Simulation summary

HSE06+D3(BJ) run on C14H14N4O4 in P-1 finished: theoretical bandgap energy = 3.15 eV
DD-PBE0 run on beta-TaNO, 5 GPa finished: theoretical bandgap energy = 2.94 eV [measured: TaNO (P21/c) at ambient pressure: band gap 2.29 eV]
HSE06+D3(BJ) run on C3H6N10O3 in P1, #1 finished: theoretical bandgap energy = 2.30 eV
MS-B86bl run on PdAuSi4 in P4/mmm, #123 finished: theoretical bandgap energy = 0.00 eV
HSE06 hybrid DFT run on Fe2NiRhGe8 in Immm, #71 finished: theoretical bandgap energy = 0.00 eV
HSE06 hybrid DFT run on LaCoSn6 in P4/mmm, #123 finished: theoretical bandgap energy = 0.00 eV
HSE06 hybrid DFT run on Mg2Hg3Zn2Te7 in R3m finished: theoretical bandgap energy = 0.93 eV
HSE03 run on FeCo9Pd2 in P3m1, #156 finished: theoretical bandgap energy = 0.00 eV
HSE06+D3 run on AlInSe3 in R3m, #160 (remark: doubtful: two programs disagree under rev-vdW-DF2) finished: theoretical bandgap energy = 2.14 eV
DFT-LDA run on CaMg2Co in Cmcm, #63, lattice parameters set to CaMg2Ir values finished: theoretical bandgap energy = 0.00 eV
HSE06+D3 run on C4H4S2 in P21 finished: theoretical bandgap energy = 2.90 eV
HSE06 hybrid DFT run on NpGa3 in P4/mmm, #123, +1.5% uniaxial deformation along [110] (remark: not the ground state) finished: theoretical bandgap energy = 0.00 eV
optB88-vdW run on SrMgF4 (strontium magnesium tetrafluoride) in I41/a, #88 finished: theoretical bandgap energy = 6.82 eV
HSE06 hybrid DFT run on Y2Ir6Al3B in P-6m2, #187 finished: theoretical bandgap energy = 0.00 eV
BEEF-vdW run on Cu2HfSSe2 in C2/m, #12, -2.4% uniaxial deformation along [010] finished: theoretical bandgap energy = 0.62 eV
WC run on SrMgAl3 in I-4m2, #119 finished: theoretical bandgap energy = 0.00 eV
DFT (PBEsol) run on HoFe3Zn2 in P6/mmm, #191 finished: theoretical bandgap energy = 0.00 eV
HISS run on C7H4I2O in P21 finished: theoretical bandgap energy = 3.41 eV
HISS run on Ta3Ti2W3 in Immm, #71, -0.8% uniaxial deformation along [001] finished: theoretical bandgap energy = 0.00 eV
HSE06+D3(BJ) run on NbWMoS6 in P3m1, #156 finished: theoretical bandgap energy = 0.00 eV
rSCAN run on MnCu2Ga in Fm-3m, started as Fm-3m finished: theoretical bandgap energy = 0.00 eV
evGW0@PBEsol run on Li2MgI4 in P2/m, #10 finished: theoretical bandgap energy = 4.11 eV
GW (G₀W₀@LDA) run on GaSH in P1, #1 finished: theoretical bandgap energy = 3.41 eV
HSE06+D3 run on HfS3 (hafnium trisulphide) in Cmcm, #63, biaxially strained by -1% in the (010) plane finished: theoretical bandgap energy = 1.75 eV [measured: unstrained HfS3 (ZrSe3 type, P21/m): optical gap 2.8 eV (optical absorption)]
HSE06 hybrid DFT run on AgIn3Sb2Te2 in P-4m2, #115 finished: theoretical bandgap energy = 0.50 eV
HSE06 hybrid DFT run on wurtzite ZnTe in P63mc, -0.8% biaxial strain in the (10-10) plane finished: theoretical bandgap energy = 2.22 eV [measured: ZnTe (P63mc): band gap 2.3 eV (nanostructure, micro-photoluminescence of single nanowires at room temperature)]
DFT (PBEsol) run on Ag2Au6GeSb in C2, #5, lattice parameters set to Ag2Au6InSb values finished: theoretical bandgap energy = 0.00 eV
DFT (PBEsol) run on YAg2Al2 in I4/mmm, #139 finished: theoretical bandgap energy = 0.00 eV
DD-r2SCANH run on YWN3 in C2/c finished: theoretical bandgap energy = 3.58 eV
HSE06 hybrid DFT run on Ru2O3 (ruthenium sesquioxide) in Cmcm, #63 finished: theoretical bandgap energy = 0.00 eV
r2SCAN+D3(BJ) run on VOF2 (vanadyl difluoride) in Imm2, #44, spin-parallel state finished: theoretical bandgap energy = 1.33 eV
HSEsol run on cubic tripotassium hexafluoroaluminate, biaxially strained by +1% in the (001) plane finished: theoretical bandgap energy = 8.34 eV